{"formula": "Be₃Zn₂Se₂Te₃", "sg": "R3m", "xc": "PBE0", "calculated Eg^dir [eV]": 2.710}
{"formula": "Cd₂HgZn₂S₅", "sg": "R3m", "xc": "mBJ", "calculated Eg^dir [eV]": 1.939}
{"formula": "NaBiZr₂O₆", "sg": "Imm2", "xc": "MS2", "calculated Eg^dir [eV]": 3.445}
{"formula": "chalcopyrite MgSiAs2", "sg": "I-42d", "case": "-0.8% biaxial strain in the (100) plane", "xc": "GGA-PBEsol", "calculated Eg^dir [eV]": 1.012, "lab value": "unstrained MgSiAs2 (I-42d): band gap 1.83 eV"}
{"formula": "Ag2Ga2S3Te", "sg": "C2", "xc": "DD-RSH-CAM", "calculated Eg^dir [eV]": 2.268}
{"formula": "Co₄P₄SeS₃", "sg": "R3", "case": "(101̄0) biaxial strain, ε = +2.4%", "xc": "mBEEF", "calculated Eg^dir [eV]": 1.614}
{"formula": "LaLi₅F₈", "sg": "I4̄m2", "xc": "HSE", "calculated Eg^dir [eV]": 9.631}
{"formula": "coloradoite (HgTe)", "case": "under 2 GPa pressure", "xc": "r2SCANh", "calculated Eg^dir [eV]": 0.200, "lab value": "HgTe (F-43m) at ambient pressure: band gap 0 eV (a semimetal, at an unstated temperature)"}
{"formula": "wurtzite MgTe", "sg": "P63mc", "case": "-1.5% biaxial strain in the (0001) plane", "xc": "GGA-PBEsol", "calculated Eg^dir [eV]": 2.389, "lab value": "unstrained MgTe (β, wurtzite, P63mc): band gap 3.49 eV (direct)"}
{"formula": "AlB3P3As", "sg": "Pm", "xc": "optB88-vdW", "calculated Eg^dir [eV]": 0.721}
{"formula": "RbTlCuAuI₄", "sg": "C2", "case": "-1% axial strain in the [100] direction", "xc": "r²SCAN", "calculated Eg^dir [eV]": 2.677}
{"formula": "MgLuNO", "sg": "Pmc2₁", "case": "lattice fixed to that of MgLaNO", "xc": "HSE", "calculated Eg^dir [eV]": 2.687}
{"formula": "CdZn2In2O6", "sg": "R3m", "xc": "HSE", "calculated Eg^dir [eV]": 2.066}
{"formula": "powellite (CaMoO₄)", "xc": "mTASK", "calculated Eg^dir [eV]": 4.519, "lab value": "band gap 4.5 eV (tetragonal scheelite, single crystal, optical absorption)"}
{"formula": "Ge₂Sc₂S₂Te₃", "sg": "R3m", "xc": "HSE", "calculated Eg^dir [eV]": 1.600}
{"formula": "KNaAu₂Te₂", "sg": "Amm2", "case": "lattice fixed to that of KNaAu₂Se₂", "xc": "DD-r2SCANH", "calculated Eg^dir [eV]": 2.722}